DFT results

We ran GGA-PBEsol on ordered Sn₀.₅Ge₀.₅ (space group P6₃mc) and found that its volume per atom is 28.8 Å³ per atom.
When TiO2 (space group P3221) is calculated with MS2, the volume per atom is 18.4 Å³ per atom. As measured, TiO2 (P42/mnm) has a volume of 10.39 Å³/atom (diffraction).
When NbW₂MoSe₈ (space group Pmm2) ((010) plane strained biaxially by +1.5%) is calculated with GFN1-xTB (tight binding), the volume per atom is 19.2 Å³ per atom.
When alpha-MoB₂ is calculated with GGA-PBEsol, the volume per atom is 8.6 Å³ per atom. When it is measured, the volume is 8.14 Å³/atom (diffraction).